Calculated properties

| formula | symmetry | theory | C44 [GPa] | Poisson's ratio (Hill) | polycrystalline P-wave velocity [km s⁻¹] | polycrystalline transverse sound velocity [km s⁻¹] | Debye temperature (elastic) [K] | observed |
|---|---|---|---|---|---|---|---|---|
| V10Sn3Si3 | P-62m, No. 189 | SevenNet-0 (machine-learned potential) | 45.68 | 0.350 | 5.682 | 2.728 | 368.8 | - |
| trigonal tellurium | P3121, No. 152 | SevenNet-l3i5 (machine-learned potential) | 14.57 | 0.388 | 2.372 | 1.016 | 104.1 | C44 = 31.3 GPa (single crystal, 295 K, sound velocity), Poisson's ratio = 0.33 (hexagonal), longitudinal speed of sound = 2610 m/s (hexagonal, 293 K), transverse speed of sound = 1.41 km/s (polycrystal, 98% dense, ultrasonic pulse-echo), Debye temperature = 153 K (low-temperature value) |